{"compound": "MnBi2Se2Te2", "space_group": "R3m", "method": "r²SCAN+rVV10", "largest spin moment on one atom [μB]": 4.370}
{"compound": "GeSi2", "space_group": "P-3m1", "system": "-1.2% uniaxial strain along [1-100]", "method": "GGA-PBEsol", "remark": "doubtful: the k-points may have missed a band edge, or a crossing of bands", "electron effective mass [m_e]": 0.27}
{"compound": "Co2GaAlO5", "space_group": "P63/mmc", "method": "PBE+U", "volume [Å³/atom]": 11}
{"compound": "K2ClBr", "space_group": "R-3m", "system": "-2% (0001) biaxial strain", "method": "GGA-PBEsol", "mean in-plane stress, positive in tension [GPa]": -0.504}
{"compound": "In2ScAl2N5", "space_group": "R3m", "method": "GGA-PBE", "calculated smallest direct gap [eV]": 1.082}
{"compound": "WMo", "space_group": "Cmmm", "method": "GGA-PBEsol", "volume [Å³/atom]": 16}
{"compound": "Pd3Pb2S2", "space_group": "R-3m", "method": "GGA-PBEsol", "formation energy [eV/atom]": -0.4}
{"compound": "ZnMn2Se4", "space_group": "Fd-3m", "method": "GGA-PBE", "lattice constant a [Å]": 10.69, "density [g/cm³]": 5.347, "mean distance to the nearest neighbour [Å]": 2.510, "shortest distance from Se to its first shell of neighbours [Å]": 2.482, "longest distance from Se to its first shell of neighbours [Å]": 2.578, "measured": "a = 10.9 Å (spinel)"}
{"compound": "SnGeHfSiO8", "space_group": "Imm2", "method": "GGA-PBEsol", "lattice constant a [Å]": 6.416, "lattice constant b [Å]": 6.523, "lattice constant c [Å]": 5.999, "density [g/cm³]": 6.957, "mean distance to the nearest neighbour [Å]": 1.865}
{"compound": "In3GaTe4", "space_group": "P3m1", "method": "MACE-MPA-0+D3(BJ) (machine-learned potential)", "remark": "without LO-TO splitting", "highest zone-center phonon [cm-1]": 228}
{"compound": "Zr4Ti2NbMoSi8", "space_group": "Cm", "system": "uniaxially strained by -1.6% along [010]", "method": "GGA-PBE", "volume [Å³/atom]": 16}
{"compound": "SiGe", "space_group": "P63/mmc", "method": "r²SCAN", "remark": "doubtful", "density of states within about 0.2 eV of the Fermi level [states/eV per atom]": 0.331}
{"compound": "NbWSn2S8", "space_group": "Cm", "system": "uniaxially strained by +1% along [100]", "method": "PBE+D3(BJ)", "density of states within about 0.4 eV of the Fermi level [states/eV per atom]": 0.366, "energy relative to the unstrained cell [meV/atom]": 0.055, "uniaxial stress, positive in tension [GPa]": 0.250}
{"compound": "Cu3CS", "space_group": "Amm2", "method": "GGA-PBEsol", "density of states within about 0.2 eV of the Fermi level [states/eV per atom]": 0.532}
{"compound": "perovskite LaInO3", "system": "-1% (001) biaxial strain", "method": "PET-MAD-S 1.6 (machine-learned potential)", "energy relative to the unstrained cell [meV/atom]": 1.940, "mean in-plane stress, positive in tension [GPa]": -2.233}
{"compound": "ZnSiSe3", "space_group": "R3c", "method": "MACE-MPA-0 (machine-learned potential)", "remark": "without LO-TO splitting", "highest zone-center phonon [cm-1]": 329}
{"compound": "BiPb", "space_group": "R-3m", "method": "r²SCAN", "volume [Å³/atom]": 34}
{"compound": "HfZrCuAl", "space_group": "F-43m", "method": "PET-OMat-S (machine-learned potential)", "formation energy [eV/atom]": 0.2}
{"compound": "Ti7Ru3Al4", "space_group": "P4mm", "method": "MACE-MPA-0 (machine-learned potential)", "elastic constant C44 [GPa]": 78.93}
{"compound": "B2 FeTi", "method": "PET-OMat-S (machine-learned potential)", "volume [Å³/atom]": 13, "measured": "volume 13.18 Å³/atom (diffraction)"}
{"compound": "GeCSi6", "space_group": "Pm", "system": "-3% biaxial strain in the (001) plane", "method": "revPBE", "density of states within about 0.2 eV of the Fermi level [states/eV per atom]": 0.148}
{"compound": "Li2BaSrCl6", "space_group": "P4/mmm", "method": "PBE+D3", "remark": "doubtful: it includes the strain energy of another functional's geometry", "formation energy [eV/atom]": -2.3}
{"compound": "Ga2O3", "space_group": "C2/c", "system": "at the lattice parameters of Al2O3", "method": "PBE0@PBE", "calculated band gap [eV]": 5.2, "measured": "unstrained Ga2O3 (beta, monoclinic, C2/m): band gap 4.6 eV (powder, 300 K, diffuse reflectance)"}
{"compound": "Mo6NiRh", "space_group": "Pm-3", "system": "-1% (110) biaxial strain", "method": "PET-OMAD-S (machine-learned potential)", "volume [Å³/atom]": 14}
{"compound": "Sc2O3", "space_group": "R-3", "method": "GGA-PBE", "remark": "doubtful: it includes the strain energy of another functional's geometry", "energy relative to the R-3c structure [meV/atom]": 46.44}
{"compound": "beta-tin Si", "method": "DFT-LDA", "remark": "doubtful: it includes the strain energy of another functional's geometry", "energy relative to the Cmcm structure [meV/atom]": 109.8}
{"compound": "ZnSiN2", "space_group": "P-6m2", "method": "PET-OMAD-S (machine-learned potential)", "formation energy [eV/atom]": -0.2}
{"compound": "MgY2Ge2", "space_group": "P4/mbm", "system": "+1.5% (100) biaxial strain", "method": "SevenNet-0 (machine-learned potential)", "volume [Å³/atom]": 23}
{"compound": "GeP", "system": "two-dimensional (2D) nanosheet", "method": "PBE0@PBE", "ionization potential [eV]": 6.2}
{"compound": "Ni4InBi", "space_group": "P-6m2", "method": "WC", "density of states within about 0.2 eV of the Fermi level [states/eV per atom]": 0.742}
{"compound": "HfMoP2", "space_group": "Imm2", "system": "uniaxially strained by -0.8% along [001]", "method": "GGA-PBEsol", "density of states within about 0.2 eV of the Fermi level [states/eV per atom]": 0.193, "mean Fermi velocity [10⁵ m/s]": 3.019, "energy relative to the unstrained cell [meV/atom]": 0.578, "uniaxial stress, positive in tension [GPa]": -1.529}
{"compound": "Zr3Sn3N8", "space_group": "R-3m", "method": "vdW-DF-cx", "remark": "doubtful", "hole mass (harmonic mean over directions) [m_e]": 0.783}